With PBE+D3(BJ), we obtain for Sn2S3Se (space group P3m1, No. 156) (biaxial ε_∥ = +2%, (0001) plane) a cell parameter a of 3.783 angstrom, a lattice parameter c of 23.10 angstrom, a crystal density of 4.787 g/cm3, a mean nearest-neighbor separation of 2.640 angstrom, a d_min(S–first shell) of 2.613 angstrom and a longest S–X distance (X = first-shell neighbor) of 2.619 angstrom.

Experimentally, Li6NBr3 (Fm-3m) has a volume of 17.59 Å³/atom (diffraction). With DFT (LDA), we obtain for Li6NBr3 (space group I4/m, No. 87) (initial space group Cm) a volume per atom of 16.2 Å^3/atom.

When MnSe2 (Pa-3) is measured, the formation enthalpy is -40 kcal/mol, or -0.578 eV/atom. Calculations on manganese diselenide (MnSe2) (space group Pnma, No. 62) with DFT-PBE (remark: doubtful: it includes the strain energy of another functional's geometry) yield a formation energy of -0.42 eV/atom.

With DFT-PBE, we obtain for Cd4STe3 (space group P-4m2, No. 115) a formation energy of -0.48 eV/atom.

With PET-OMat-S (machine-learned potential), we obtain for NbW2Ta (space group P4mm, No. 99) a Voigt–Reuss–Hill shear modulus of 70.48 GPa, a Hill-averaged Young's modulus of 191.7 GPa, an elastic constant C11 of 346.5 GPa, an elastic constant C12 of 179.4 GPa, an elastic constant C13 of 170.9 GPa and an elastic constant C33 of 318.1 GPa.

With DFT-PBE, we obtain for Cu4SiCS6 (space group C2) a volume per atom of 18.4 Å^3/atom.

Calculations on SrCaF4 (space group R-3m, No. 166) (biaxial ε_∥ = +3%, (0001) plane) with DFT-PBEsol yield a cell parameter a of 4.080 angstrom, a lattice parameter c of 18.81 angstrom, a crystal density of 3.743 g/cm3, a mean nearest-neighbor separation of 2.376 angstrom, a d_min(Ca–first shell) of 2.300 angstrom and a longest Ca–X distance (X = first-shell neighbor) of 2.451 angstrom.

With DFT (r2SCAN), we obtain for CaAuAs (space group P6_3/mmc, No. 194) (biaxial ε_∥ = +2%, (10-10) plane) a lowest Γ-point phonon frequency excluding acoustic modes (imaginary reported as negative) of 31.70 1/cm.